Q: What does PET-OMat-S (machine-learned potential) give for Fe4Co5Ni intermetallic [P4/mmm]?
A: The lowest zone-center optical phonon frequency (negative if imaginary) is 90.52 1/cm.

Q: What does MACE-MPA-0 (machine-learned potential) give for NiY2O4 (nickel yttrium oxide) [I4/mmm]?
A: The lowest zone-center optical phonon frequency (negative if imaginary) is -65.12 1/cm.

Task: estimate the PBEsol result for InBP2 [P-4m2].
Answer: lowest zone-center optical phonon frequency (negative if imaginary) 38.66 1/cm

Q: What does PBE give for SiGe [P-3m1]?
A: The lowest zone-center optical phonon frequency (negative if imaginary) is 78.23 1/cm.

Q: What does PET-OMat-S (machine-learned potential) give for Si3Sb4 [I-43d]?
A: The lowest zone-center optical phonon frequency (negative if imaginary) is 47.70 1/cm.

Task: estimate the rigid-ion Morse (force field) result for normal spinel Mg2SnO4 [Fd-3m].
Answer: lowest zone-center optical phonon frequency (negative if imaginary) 138.6 1/cm

Task: estimate the PET-OMat-S (machine-learned potential) result for PbNbO3 (lead niobium oxide) [Pm-3m].
Answer: lowest zone-center optical phonon frequency (negative if imaginary) 35.54 1/cm

Task: estimate the PBEsol result for Cd3Zn3SSe5 [P3m1].
Answer: lowest zone-center optical phonon frequency (negative if imaginary) 18.41 1/cm

Task: estimate the PET-MAD-S 1.6+D3(BJ) (machine-learned potential) result for Sc5GaN6 (scandium gallium nitride) [C2/m].
Answer: lowest zone-center optical phonon frequency (negative if imaginary) 89.27 1/cm

Q: What does PBEsol give for In2GaAs3 (indium gallium arsenide) [P3m1] (+3% equibiaxial strain in (0001))?
A: The lowest zone-center optical phonon frequency (negative if imaginary) is 39.01 1/cm.

Q: What does PBE give for a two-dimensional structure of PtSe2 (platinum selenide)?
A: The lowest zone-center optical phonon frequency (negative if imaginary) is 172.2 1/cm.

Task: estimate the MACE-MPA-0 (machine-learned potential) result for NbRu [P-6m2] (on the lattice of MoRu).
Answer: lowest zone-center optical phonon frequency (negative if imaginary) 79.72 1/cm

Task: estimate the PBE result for VWSi2 [Pmmm].
Answer: lowest zone-center optical phonon frequency (negative if imaginary) -128.9 1/cm

Q: What does PET-OMat-S (machine-learned potential) give for Pd2Co6GeSi7 [Pm]?
A: The lowest zone-center optical phonon frequency (negative if imaginary) is 111.6 1/cm.

When LaTaO4 (monoclinic P21/c) is measured, the electronic permittivity is 4.63 (ceramic, 300 K, infrared reflectivity fit).
Q: What does PBE give for LaTaO4 (lanthanum tantalum oxide) [P-4m2]?
A: The lowest zone-center optical phonon frequency (negative if imaginary) is -213.3 1/cm and the direction-averaged optical dielectric constant is 6.085.

Task: estimate the PET-OMAD-S+D3(BJ) (machine-learned potential) result for a two-dimensional structure of ZrS2 (zirconium sulfide) (uniaxial strain of +0.75% parallel to the shortest primitive vector).
Answer: lowest zone-center optical phonon frequency (negative if imaginary) 153.6 1/cm